DFT results

formula	symmetry	case	method	remark	result	lab value
trigonal Al2CaO8Si2	P-3, trigonal	-	LDA	-	electron effective mass m* 0.46 m₀	-
rhombohedral NbV6	R-3, rhombohedral	at the lattice parameters of Ta6Nb	PBEsol	without LO-TO splitting	highest phonon wavenumber at q = 0 (without LO–TO splitting) 166 cm⁻¹	-
AlB3N4	P-43m	-	PBEsol	-	calculated density 3.439 g/cc; ⟨d_NN⟩ 1.637 Å; unit cell dimension a 3.820 Å; ⟨d⟩ from the Al site to its 4 NNs 1.778 Å	-
Co5In	P-62m	-	HSE06	-	calculated band gap E_g 0.00 eV	-
Cs2HgBr3Cl	Cm	-	r2SCAN	-	cell volume per atom 38.9 A^3/atom	-
monoclinic AlGaSeTe2	Cc, monoclinic	-	r2SCANh+SOC	-	energy of mixing ΔE_mix (reference states: GaAlSe3 and GaAlTe3, both in space group Cc) 2.331 meV/atom	-
RuB2	Pmmn	-	PBEsol	-	bulk resistivity at room temperature 29.5 micro-ohm cm	resistivity = 22.5 μΩ cm (orthorhombic layered, puckered boron honeycomb, 315 K, electrical transport)
NbGa3	I4/mmm	+0.8% uniaxial strain along [001]	PBEsol	-	cell volume per atom 15.5 A^3/atom	unstrained NbGa3 (I4/mmm): volume = 15.65 Å³/atom (293 K, diffraction)
Zn2Cd4SeTe5	P3m1	-	HSE06	without LO-TO splitting	highest phonon wavenumber at q = 0 (without LO–TO splitting) 215 cm⁻¹	-
delafossite LaCuO2	R-3m	+2% uniaxial strain along [11-20]	LDA	without LO-TO splitting	highest phonon wavenumber at q = 0 (without LO–TO splitting) 674 cm⁻¹	unstrained LaCuO2 (3-layer polytype, R-3m): highest zone-centre phonon = 652 cm⁻¹ (powder, Raman)
orthorhombic O5RuW	Amm2, orthorhombic	-	HSE06	-	cell volume per atom 12.7 A^3/atom	-
Ga2SeSTe	Cc	-	LDA	-	E_f -0.56 eV per atom	-
Cd2PtAg	Pmmm	on the lattice of Mg2PtAg	HSE06	-	near-Fermi-level density of states (DOS, window half-width ≈ 0.2 eV) 0.247 states/eV per atom; mean Fermi velocity ⟨v_F⟩ 11.52 10⁵ m/s	-
L10 MnPd	P4/mmm, tetragonal	-	HSE06	not the ground state; without LO-TO splitting	highest phonon wavenumber at q = 0 (without LO–TO splitting) 203 cm⁻¹	-
CdIn2SiO6	R3	-	PBEsol	-	cell volume per atom 11.4 A^3/atom	-
cubic GaGeRu	F-43m, cubic	-	HSE06	-	E_f -0.12 eV per atom	-
TiZrBi	I4/mmm	-	TM	-	E_f -0.24 eV per atom	-
rhombohedral IrLu2Ni3	R-3m, rhombohedral	-	TM	-	near-Fermi-level density of states (DOS, window half-width ≈ 0.2 eV) 0.916 states/eV per atom	-
hexagonal-diamond Ge	-	-	r2SCAN	-	unit cell dimension a 3.995 Å; unit-cell edge length c 6.597 Å; calculated density 5.290 g/cc; ⟨d_NN⟩ 2.452 Å; shortest bond length from Ge to its first coordination sphere 2.452 Å; d_max from Ge to its first coordination shell 2.468 Å	Ge (P63/mmc): a = 3.986, c = 6.577 Å (nanostructure, synchrotron X-ray diffraction); Ge (diamond cubic, Fd-3m): density = 5.35 g/cm³ (given as specific gravity)
cubic AuHfNi4	F-43m, cubic	-	HISS	-	ν (Hill average) 0.300; longitudinal acoustic velocity (polycrystalline average) 5.071 km s⁻¹; polycrystalline transverse sound velocity 2.712 km s⁻¹; θ_D from the mean sound velocity 386.5 K	-
trigonal N6Ti4VZr	P3m1, trigonal	-	r2SCAN+SOC	doubtful: it includes the strain energy of another functional's geometry	E_f -1.78 eV per atom	-
tetragonal AsCuO4	I-4, tetragonal	-	LAK	-	electron effective mass m* 3.09 m₀	-
cubic Ni7Ru	Fm-3m, cubic	-	WC	doubtful: it includes the strain energy of another functional's geometry	E_f 0.09 eV per atom	-
orthorhombic AlBNP	Pmc2_1, orthorhombic	-	r2SCAN	-	unit cell dimension a 3.223 Å; length of lattice vector b 5.714 Å; unit-cell edge length c 5.019 Å; calculated density 2.974 g/cc; ⟨d_NN⟩ 1.778 Å	-